{"formula": "CaTlSCl", "case": "sheet, two layers, parallel, Tl over Cl", "xc": "rev-vdW-DF2", "remark": "doubtful", "valence band maximum below the vacuum level [eV]": 7.2}
{"formula": "BaCaAu6Ga2", "sg": "#99", "case": "(1,1) superlattice", "xc": "PBEsol", "volumetric mass density [g/cc]": 11.24, "mean NN distance [Å]": 2.690, "lattice parameter a [Å]": 4.726, "c lattice constant [Å]": 9.913, "average nearest-neighbor distance around Ba (CN = 18) [Å]": 3.566, "average nearest-neighbor distance around Ca (CN = 18) [Å]": 3.477}
{"formula": "Zr3Sn", "sg": "#194", "xc": "r²SCAN", "lattice parameter a [Å]": 6.314, "c lattice constant [Å]": 5.174, "volumetric mass density [g/cc]": 7.296, "mean NN distance [Å]": 3.138, "average nearest-neighbor distance around Sn (CN = 12) [Å]": 3.157}
{"formula": "Mo2Fe3Co2Ni3", "sg": "#6", "case": "(1,1) superlattice", "xc": "r²SCAN", "remark": "doubtful", "density of states within about 0.4 eV of the Fermi energy [states/eV per atom]": 0.695, "DOS spin polarization near EF [%]": -50.83, "largest atomic spin magnetic moment [Bohr magnetons]": 2.872}
{"formula": "ScNi4Au", "sg": "#216", "xc": "HSE06", "remark": "doubtful: it includes the strain energy of another functional's geometry", "formation energy from the elements [eV atom⁻¹]": -0.3}
{"formula": "TlF", "sg": "#63", "xc": "r2SCAN+rVV10", "calculated bandgap [eV]": 2.3}
{"formula": "NaLiPbGeBr3Cl3", "sg": "R3", "case": "1 + 1 superlattice", "xc": "PET-OMat-S (machine-learned potential)", "bulk modulus [GPa]": 9}
{"formula": "MoWSiGe3", "sg": "#8", "case": "(2,2) superlattice", "xc": "PBEsol", "bulk modulus [GPa]": 195}
{"formula": "KNaPo", "sg": "#129", "xc": "HSE06", "lattice parameter a [Å]": 5.155, "c lattice constant [Å]": 8.522, "volumetric mass density [g/cc]": 3.975, "mean NN distance [Å]": 3.356, "average nearest-neighbor distance around Po (CN = 9) [Å]": 3.518}
{"formula": "TiCoNiAl2", "sg": "Pm", "case": "1 + 1 superlattice", "xc": "MACE-MPA-0 (machine-learned potential)", "formation energy from the elements [eV atom⁻¹]": -0.3}
{"formula": "MgCuAgSnTe4", "sg": "#3", "case": "(2,2) superlattice", "xc": "r²SCAN", "formation energy from the elements [eV atom⁻¹]": -0.4}
{"formula": "Sr2Fe2As2N", "sg": "#12", "xc": "LDA", "mean atomic volume [A^3/atom]": 17}
{"formula": "Hf6GeBi2", "sg": "#174", "xc": "PET-MAD-S 1.6 (machine-learned potential)", "mean atomic volume [A^3/atom]": 22}
{"formula": "Pb2Sn2TeSSe2", "sg": "#8", "case": "(2,2) superlattice", "xc": "rev-vdW-DF2", "remark": "doubtful", "effective mass of electrons [m0]": 0.21}
{"formula": "HfPdNiGa", "sg": "#216", "xc": "r²SCAN", "formation energy from the elements [eV atom⁻¹]": -0.6}
{"formula": "Sc2Ru", "sg": "#123", "xc": "vdW-DF-cx", "remark": "doubtful: it includes the strain energy of another functional's geometry", "formation energy from the elements [eV atom⁻¹]": -0.4}
{"formula": "ordered YZn0.5Mg0.5", "sg": "#123", "xc": "PET-OMAD-S (machine-learned potential)", "formation energy from the elements [eV atom⁻¹]": -0.2}
{"formula": "MgHfZr", "sg": "P21/m", "case": "2 + 2 superlattice", "xc": "MS-B86bl", "remark": "doubtful: it includes the strain energy of another functional's geometry", "formation energy from the elements [eV atom⁻¹]": 0.0}
{"formula": "Cs2AuCuTeSe", "sg": "#12", "case": "(2,2) superlattice", "xc": "r²SCAN", "remark": "doubtful", "directional harmonic mean hole mass ⟨1/mh*⟩⁻¹ [m0]": 0.476}
{"formula": "Ti4WRu3", "sg": "#123", "xc": "OFR2", "density of states within about 0.4 eV of the Fermi energy [states/eV per atom]": 0.530}
{"formula": "EuAgAs", "sg": "P63/mmc", "xc": "HSE06", "total magnetic moment per atom [Bohr magnetons per atom]": 2.3, "measured": "saturation moment per atom = 2.25 μB (single crystal, in a saturating field, along c, 2 K, dc magnetization at 9 T)"}
{"formula": "Zn2C3", "sg": "C2/m", "xc": "LDA", "remark": "doubtful: it includes the strain energy of another functional's geometry", "formation energy from the elements [eV atom⁻¹]": 0.7}
{"formula": "NbMo3", "sg": "#123", "xc": "r²SCAN", "density of states within about 0.4 eV of the Fermi energy [states/eV per atom]": 0.511}
{"formula": "rutile NbO2", "sg": "#136", "xc": "HSE06", "density of states within about 0.4 eV of the Fermi energy [states/eV per atom]": 0.278}
{"formula": "Hg2ZnCdS4", "sg": "#8", "case": "(1,1) superlattice", "xc": "Stillinger-Weber (force field)", "bulk modulus [GPa]": 67}
{"formula": "MnFe2", "sg": "#69", "xc": "PET-OMat-S (machine-learned potential)", "formation energy from the elements [eV atom⁻¹]": 0.1}
{"formula": "AgGaSeS", "sg": "#25", "case": "(1,1) superlattice", "xc": "PBEsol", "bulk modulus [GPa]": 66}
{"formula": "LiSmTeSe", "sg": "#160", "case": "(1,1) superlattice", "xc": "MVS", "total magnetic moment per atom [Bohr magnetons per atom]": 1.3}
{"formula": "TaMoIr4Co2", "sg": "#5", "case": "(2,2) superlattice", "xc": "PET-OMat-S (machine-learned potential)", "mean atomic volume [A^3/atom]": 14}
{"formula": "PtAg3", "sg": "#221", "xc": "r²SCAN", "remark": "doubtful: two programs disagree under PBEsol", "refractive index n (λ = 193 nm)": 1.143}
{"formula": "CaMnO2", "sg": "#123", "case": "(1,1) superlattice", "xc": "PBEsol", "remark": "not the ground state", "largest atomic spin magnetic moment [Bohr magnetons]": 4.432}
{"formula": "Mg3ZnSe2Te2", "sg": "#25", "xc": "HSE06", "remark": "doubtful", "directional harmonic mean hole mass ⟨1/mh*⟩⁻¹ [m0]": 0.430}